Calculated properties

Nb4VC5, slab model of the (110) surface, roughly 9 Å in thickness, a {321} face of the cubic parent, outermost niobium substituted with tantalum / DFT-HSE06 / density of states within about 0.2 eV of the Fermi level: 0.324 states/eV per atom
Li9Mg2CoO3 (P-3m1) / DFT-r2SCAN / largest spin moment on one atom: 1.899 μB
La2Ni2O5 (C2/c), S substituting for O (4-fold site), 1 out of 20 / DFT-HSE06 / calculated widest gap near the Fermi level: 2.533 eV / calculated gap between filled and empty levels: 2.533 eV / net spin moment of the cell: 8 μB / largest spin moment on one atom: 1.701 μB
Sr2RhZn (R3m) / DFT-r2SCAN / density of states within about 0.2 eV of the Fermi level: 0.706 states/eV per atom / mean Fermi velocity: 4.423 10⁵ m/s
PbCdSn2Se4 (P2/m), Cl substituting for Se (next to 1 Cd, 2 Pb and 3 Sn), 1 out of 16 / DFT-PBEsol / substitution energy: -0.25 eV
In4PAs3(10-10) surface (R-3m), 3.4 Å thick film / DFT (LDA) (remark: doubtful) / density of states within about 0.2 eV of the Fermi level: 0.441 states/eV per atom
Ba4HfSn3O12 (R-3m) / DFT-r2SCAN / mean electron mass: 0.38 electron masses
KCaAs(100) surface (P4/nmm), 10.1 Å thick film / r2SCAN+D3(BJ) (remark: doubtful: it includes the strain energy of another functional's geometry) / surface energy: 0.60 J/m²
Nb5Co (Cmmm), (100) surface, 9.1 Å film / MACE-MPA-0 (machine-learned potential) / surface energy: 2.02 J/m²
Co2AuCuSn4(10-10) surface (P-3m1), 10.5 Å thick film / DFT-PBEsol / work function: 4.34 eV
GeSbTe3 (P2_1/m), isolated sheet, 1 monolayer / DFT (LDA) (remark: doubtful: it includes the strain energy of another functional's geometry) / energy of formation: -0.01 eV per atom
LiCaGaF6(11-20) surface (P312), 10.2 Å thick film / DFT-r2SCAN / electron affinity: 2.67 eV
V5SeS3 (Cm) / HISS / calculated band gap: 0.00 eV
YGa2AlN4 (Pmm2), neutral Y on the Ga site, 32 atoms per supercell / DFT-HSE06 / mean outward shift of the defect site's first shell of neighbours: 0.223 Å / largest shift of a host atom: 0.312 Å
Ba2In2O5 (Pmm2) / HSE12s / calculated widest gap near the Fermi level: 1.817 eV / calculated gap between filled and empty levels: 1.817 eV [experimental value: Ba2In2O5 (Ima2): optical gap 2.94 eV (at an unstated temperature, by diffuse reflectance spectroscopy, on a polycrystal)]
TiSn3SSe7 (Pm), Sb substituting for Se (site 3 of 7), 1 out of 14 / DFT (LDA) (remark: doubtful: it includes the strain energy of another functional's geometry) / substitution energy: 0.99 eV
mullite-type Bi2Al4O9, Ru substituting for Bi, 1 out of 4 / DFT-PBEsol / net spin moment of the cell: 1 μB / largest spin moment on one atom: 0.618 μB
CdSnO3(11-20) surface (R3c), 11.1 Å thick film / DFT-HSE06 / ionization potential: 7.47 eV
Mn2Fe(100) surface (C2/m), 4.3 Å thick film / DFT-HSE06 (remark: doubtful: it includes the strain energy of another functional's geometry) / surface energy: 3.47 J/m²
Rb2K2Mg4Bi3Sb (I4mm) / PBEsol0 (remark: doubtful: it includes the strain energy of another functional's geometry) / energy of mixing from RbKMg2Bi2 and RbKMg2Sb2 in the P4mm structure: 1.141 meV/atom
TiRuO4(001) surface (P2_1/c), 7.3 Å thick film / DFT (LDA) / work function: 5.87 eV
HfIr2Zn (Fm-3m), Li substituting for Zn, 1 out of 8 / DFT-r2SCAN (remark: doubtful) / density of states within about 0.4 eV of the Fermi level: 0.171 states/eV per atom
Ag3PTe4(110) surface (Pmn2_1), 11.3 Å thick film / DFT-PBEsol / surface energy: 0.10 J/m²
Cs2ZrO3 (Cmcm), neutral Zr monovacancy, 36 atoms per supercell, pure elements as reference / DFT (LDA) (remark: doubtful: it includes the strain energy of another functional's geometry) / defect formation energy: 16.67 eV